First-principles data

Within r2SCAN+U, CeO6SrTi2 (No. 121) is found to have a volume of 12 Å³ per atom.
Within r²SCAN, Au2Ca3Pd2 (No. 12) is found to have a volume of 22 Å³ per atom.
SbSe6Zr2 (No. 12) was studied in r2SCAN+rVV10, where its volume equals 27 Å³ per atom.
Measurements on Sn (I41/amd) find a volume of 27.06 Å³/atom (298 K, diffraction). tin (Sn) (No. 87) was studied in r²SCAN, where its volume equals 28 Å³ per atom.
As2CuTe (No. 12) was studied in r²SCAN, where its volume equals 21 Å³ per atom.
Within r²SCAN, Ge4LaPd2Sr (No. 38) is found to have a volume of 21 Å³ per atom.
Within r²SCAN, Au5Ge2Li5 (No. 166) is found to have a volume of 17 Å³ per atom.
Measurements on B4Ru4Y (I41/acd) find a volume of 11.56 Å³/atom (diffraction). Within r²SCAN, B4Ru4Y (No. 86) is found to have a volume of 12 Å³ per atom.
C14H12N6S2 (No. 2) was studied in r2SCAN+rVV10, where its volume equals 10 Å³ per atom.
Within r²SCAN, Al2Au6Pd (No. 12) is found to have a volume of 17 Å³ per atom.
InSb2Te (No. 123) was studied in r2SCAN+rVV10, where its volume equals 29 Å³ per atom.
In the lab, CdCu3O12Ti4 (Im-3) shows a volume of 10.09 Å³/atom (diffraction). Within r2SCAN+U, CdCu3O12Ti4 (No. 204) is found to have a volume of 10 Å³ per atom.